With DFT-r2SCAN, we obtain for the Ta3O8 (201) surface in Pmma, #51 a WF of 7.38 eV.

With DFT-r2SCAN, we obtain for Sr2Ir in Fm-3m, #225 a minimum plasma frequency over polarization directions of 3.36 eV, a principal plasma energy ratio ħω_p,mid/ħω_p,max of 1, a solar absorptivity of a planar surface of 55 %, a daylight transmittance at a film thickness of 200 nm of 0.00 %, a negative of the ratio of the real to the imaginary part of the permittivity at 555 nm of 0.00 and a reflectance at 555 nm of 33 %.

Calculations on MgMnSe2 in R-3m with DFT-HSE06 yield a calculated Eg of 2.39 eV.

With r²SCAN with the gap of HSE06, with independent particles, we obtain for CaPbTi2O6 in Amm2, #38 an extinction coefficient κ of the film at a wavelength of 633 nm of 0.00 and a refractive index n of the film at 633 nm of 2.27.

With isotropic Eliashberg theory in r²SCAN, we obtain for Ni5InAl4 in P4/mmm, #123 a superconducting Tc within the isotropic approximation to Eliashberg theory of 0.0 K.

With DFT-r2SCAN, we obtain for SnMoO4 in I4_1md, #109 (remark: only rough, in a semimetal) a principal plasma energy ratio ħω_p,mid/ħω_p,max of 1.

Calculations on Tb2Hf2O5Se2 in I4/mmm with DFT-r2SCAN yield a G of 58 GPa and a modulus of elasticity in tension of 150 GPa.

With r²SCAN+rVV10, we obtain for CuC4N2H4Cl2 in C2/m, #12 (remark: the magnetic order is undecided) a net spin moment of 0.08 μB/atom.

With DFT-r2SCAN, we obtain for the NbVCr (010) surface in Imma, #74 a surface formation energy of 2.82 J m⁻².

With Boltzmann equation in PET-OMAD, on a structure that the potential relaxed and DFT didn't, we obtain for ZnIn2SnO6 in R3, #146 (temperature: 300) a coherence (tunnelling) conductivity normalised to total κL at room temperature (BTE, MLIP force constants) of 5.40 %, a relative contribution of four-phonon processes to the scattering of heat-carrying modes at room temperature, from the Boltzmann transport equation with a machine-learned potential of 8.7 %, a MLIP-BTE mean free path Λ50 at 50% thermal conductivity accumulation at room temperature of 40.5 nm, a lattice contribution to the a-axis thermal conductivity at room temperature (MLFF + BTE) of 6.14 W/m-K, a BTE-calculated LTC along the b axis at room temperature using a machine-learning force field (MLFF) of 6.14 W/m-K and a κph ∥ c (300 K, BTE, ML potential) of 5.18 W/m-K.

With a thermal average over PBEsol's bands (fitted to HSE06's, with spin-orbit coupling), we obtain for ZnBeTe2 in P-4m2 a conductivity effective mass of holes from the HSE06 band structure of 0.420 m0.

Calculations on Sc2Co3Al in R-3m with DFT-r2SCAN yield a K0 of 122 GPa.

With AMSET without the carriers' screening of phonons (r²SCAN's bands fitted to HSE06's, with spin-orbit coupling), we obtain for Cd3BeTe4 in P-43m, #215 an AMSET electron drift mobility at T = 600 K of 171 cm²/Vs, a thermoelectric power from AMSET for 10¹⁹ electrons/cm³ at 600 K of -153 uV/K, a second-best-axis μn at 600 K computed with AMSET of 171 cm²/Vs, a polar optical phonon scattering rate of electrons in the pure crystal at 600 K of 65.5 per ps, a POP share of the total electron scattering rate at 600 K (pure crystal) of 95 % and a σ (AMSET, ne = 10¹⁹ cm⁻³, T = 600 K) of 202 S/cm.

With DFT-r2SCAN, we obtain for CaLaMgTaO6 in P2_1, #4 a K0 of 153 GPa.

Calculations on Ti3O3N2 in Cmcm, #63 with r²SCAN+U yield a net spin moment of 0.00 μB/atom.

Calculations on Cu2CdGeTe2S2 in C2, #5 with B3LYP yield a volume of 25.5 A^3/atom.

With r²SCAN+rVV10, we obtain for the SbTeSe3 (113) surface in P2_1/m, #11 a surface formation energy of 0.13 J m⁻².

With PBEsol, with the gap widened to HSE06's, we obtain for RbAgCl4 in C2/c, #15 a high-frequency dielectric constant with the band gap corrected to the HSE06 value of 3.8 and an ε_static (Eg widened to the HSE06 value) of 7.1.

Calculations on Ruddlesden-Popper distrontium titanate with r²SCAN+rVV10 yield a volumetric mass density of 5.06 g/cc, a decomposition energy (negative if stable) of -10 meV per atom and an atomisation energy per atom of 6.29 eV atom⁻¹. Experiment gives it a density of 4.7 g/cm³.

Calculations on SbAs3Te6 in P21/m with r²SCAN+rVV10 yield a formation energy from the elements of -0.01 eV atom⁻¹.

Calculations on Cu6AlGe in Pmm2, #25 with DFT-r2SCAN yield a volumetric mass density of 8.18 g/cc, a decomposition energy (negative if stable) of 16 meV per atom, an atomisation energy per atom of 3.94 eV atom⁻¹ and an electronic DOS g(EF) of 0.28 per eV per atom.

With DFT-HSE06, we obtain for CsSm2CuSe4 in Cmcm, #63 (remark: 4f levels left out) a calculated Eg (direct) of 1.73 eV.

With r²SCANh, we obtain for chalcopyrite copper aluminium ditelluride an electronic dielectric constant of 7.83, a min. optical phonon freq. (Γ point) of 61 cm⁻¹ and a highest phonon frequency at Γ with the non-analytical term correction of 337 cm⁻¹.

With DFT-r2SCAN, we obtain for the ZrTaSb (101) surface in Pnma, #62 a WF of 3.74 eV.

With HSE06+D3, we obtain for LiZnSb (lithium zinc antimonide) in P6_3mc, #186 a volume of 19.0 A^3/atom.

Calculations on Magnéli phase tetravanadium heptoxide with DFT-r2SCAN yield a net spin moment of 0.55 μB/atom.

Calculations on alpha-oxovanadium(IV) sulfate with r²SCAN+U (remark: the magnetic order is undecided) yield a net spin moment of 0.14 μB/atom.

Calculations on Ba2AuInO4 in P4/mmm, #123 with DFT-r2SCAN yield a calculated Eg (direct) of 2.23 eV.

Calculations on KCu3Te2 in C2/m, #12 with r²SCAN+rVV10 yield a calculated Eg of 0.58 eV.

With DFT-r2SCAN, we obtain for rhombohedral tetraaluminium tricarbide a volume of 11.5 A^3/atom. As measured, it has a volume of 11.42 Å³/atom (diffraction).

Calculations on the (110) surface of zinc-blende BePo in F-43m with r²SCAN+rVV10 yield an ionisation energy of 4.90 eV.

With DFT-HSE06, we obtain for CuIn2AsTe2 in Cc a net spin moment of 0.00 μB/atom.